Calculated properties

Task: estimate the DFT-PBEsol result for Pd2Ni2AuIn5 (space group Pm, no. 6) (+2% biaxial strain in the (001) plane).
Answer: volume 19 Å³ per atom

Q: What does DFT (r2SCAN) give for LiCdH2 (space group P4/mmm) (at 2.5 GPa)?
A: The lattice constant a is 3.894 Å, the lattice constant c is 2.963 Å, the density is 4.487 g/cm³, the mean distance to the nearest neighbour is 2.072 Å, the shortest distance from Cd to its first shell of neighbours is 1.947 Å and the longest distance from Cd to its first shell of neighbours is 1.947 Å.

Task: estimate the DFT-PBEsol result for Zr6NiTe2 (space group P-62m, no. 189).
Answer: density 7.754 g/cm³, mean distance to the nearest neighbour 2.788 Å, lattice constant a 7.632 Å, lattice constant c 3.656 Å and mean distance from the Ni site to its 6 nearest neighbours 2.587 Å

Q: What does DFT (r2SCAN) give for KNa2Cl3 (space group Immm, no. 71)?
A: The calculated smallest direct gap is 5.723 eV.

Q: What does PBE+D3(BJ) give for TaW2MoS8 (space group P-6m2, no. 187) (+1% biaxial strain in the (0001) plane, other dimensions held)?
A: The mean distance to the nearest neighbour is 2.427 Å, the shortest distance from W to its first shell of neighbours is 2.421 Å and the longest distance from W to its first shell of neighbours is 2.422 Å.

Task: estimate the PET-MAD-S 1.6 (machine-learned potential) result for RuCuAl (space group F-43m, no. 216) (+1.5% biaxial strain in the (111) plane) (remark: without LO-TO splitting).
Answer: highest zone-center phonon 287 cm⁻¹

Q: What does DFT-PBEsol give for Ca3PBi (space group Pmm2)?
A: The lattice constant a is 4.355 Å, the lattice constant b is 5.410 Å, the lattice constant c is 7.107 Å, the density is 3.572 g/cm³ and the mean distance to the nearest neighbour is 2.882 Å.

Q: What does HSEsol give for a sheet of SnBrI (remark: doubtful)?
A: The ionization energy is 6.5 eV.

Task: estimate the PET-OMat-S (machine-learned potential) result for GaAlSbBi (space group P3m1).
Answer: volume 32 Å³ per atom

Q: What does HSE03 give for K2RhF6 (space group P-3m1, no. 164)?
A: The largest spin moment on one atom is 0.805 μB.

Q: What does DFT-PBE give for ordered RuGe0.75Si0.25 (space group R3, no. 146)?
A: The lowest optical phonon at the zone centre (negative if imaginary) is 122.7 cm⁻¹.

Q: What does PBE+U give for MgAgCrF6 (space group P321)?
A: The calculated gap between filled and empty bands at the mesh's k-points, which can be wider than the band gap (0 if under 0.1 eV) is 1.99 eV.

Task: estimate the DFT-PBE result for HfV2O6 (space group P-3m1, no. 164).
Answer: formation energy -2.4 eV per atom

Q: What does PET-OMat-S (machine-learned potential) give for Ti3MoN2 (space group C222, no. 21)?
A: The bulk modulus is 185 GPa.

Q: What does DFT (LDA) give for Ti2AgCu (space group P4mm, no. 99) (+1.5% biaxial strain in the (001) plane) (remark: doubtful: it includes the strain energy of another functional's geometry)?
A: The energy relative to the unstrained cell is 11.51 meV/atom.

Q: What does Tersoff (force field) give for SiGe (space group I-4m2)?
A: The lowest optical phonon at the zone centre (negative if imaginary) is 144.7 cm⁻¹.

Task: estimate the DFT-PBE result for cristobalite-like BPO4 (-1% biaxial strain in the (001) plane).
Answer: energy relative to the unstrained cell 0.924 meV/atom and mean in-plane stress, positive in tension -0.878 GPa

Q: What does DFT-PBE give for CoAs (space group Pnma) (+3% biaxial strain in the (001) plane, other dimensions held)?
A: The mean distance to the nearest neighbour is 2.341 Å, the shortest distance from As to its first shell of neighbours is 2.341 Å and the longest distance from As to its first shell of neighbours is 2.533 Å.

Q: What does PET-OMAD-S (machine-learned potential) give for ordered Sn0.5Si0.5C (space group R3m, no. 160) (+1.6% biaxial strain in the (0001) plane)?
A: The volume is 13 Å³ per atom.

Task: estimate the DFT-PBE result for InNi3 (space group Cmmm, no. 65) (on the lattice of PdNi3).
Answer: calculated band gap 0.0 eV
In experiments on unstrained InNi3 (P63/mmc), the band gap is 0 eV (a metal, no gap).

Q: What does DFT-PBEsol give for GeSn3Si2N8 (space group C2) (-1.5% biaxial strain in the (001) plane)?
A: The electron effective mass is 0.22 electron masses.

Q: What does DFT-PBEsol give for a sheet of GaTe?
A: The ionization energy is 5.4 eV.

Task: estimate the DFT (LDA) result for B11 TiAg (space group P4/nmm, no. 129).
Answer: density of states within about 0.2 eV of the Fermi level 0.442 states/eV per atom and mean Fermi velocity 4.101 10⁵ m/s

Task: estimate the DFT-PBEsol result for PdNiCo2Sn4 (space group P-3m1, no. 164).
Answer: density 9.092 g/cm³, mean distance to the nearest neighbour 2.568 Å, lattice constant a 3.909 Å, lattice constant c 10.46 Å and mean distance from the Co site to its 8 nearest neighbours 2.579 Å